Calculated properties

| Crystal | Symmetry | Case | Functional | Volume per atom [Å³ per atom] | experiment |
|---|---|---|---|---|---|
| ZrVGe | P4/nmm | - | PBE | 17.0 | - |
| Cs3AgSn4 | Imm2 | - | r2SCAN | 45.0 | - |
| BOF | I4mm | - | r2SCAN0 | 54.0 | - |
| Pb2YF7 | P1 | - | r2SCANh | 14.6 | - |
| PbAl2Sb2O7 | R32 | - | r2SCAN | 16.3 | - |
| Ni2Be12C3 | I4/mmm | no spin | r2SCAN | 7.5 | - |
| Cs2CaHgBr6 | Fm-3m | - | r2SCAN+rVV10 | 35.3 | - |
| Na3Fe4S6 | Cm | - | r2SCAN | 21.4 | - |
| CsAuBrCl2 | I4/mmm | - | r2SCAN+rVV10 | 30.7 | - |
| ErCoSn | Pnma | - | PBE | 19.6 | volume = 19.81 Å³/atom (diffraction) |
| Tm2YbMg | Fm-3m | - | PBE | 28.5 | - |
| Zr3B4Cl2 | P-3m1 | - | PBE | 14.9 | - |
| W2N3 | P63/mmc | no spin | r2SCAN | 11.2 | - |
| KLi2AlF6 | P312 | - | r2SCAN | 13.0 | - |
| CrRu2O6 | P42/mnm | - | PBEsol | 9.9 | - |
| BaLa2NiO5 | P4/mbm | - | PBE | 15.2 | - |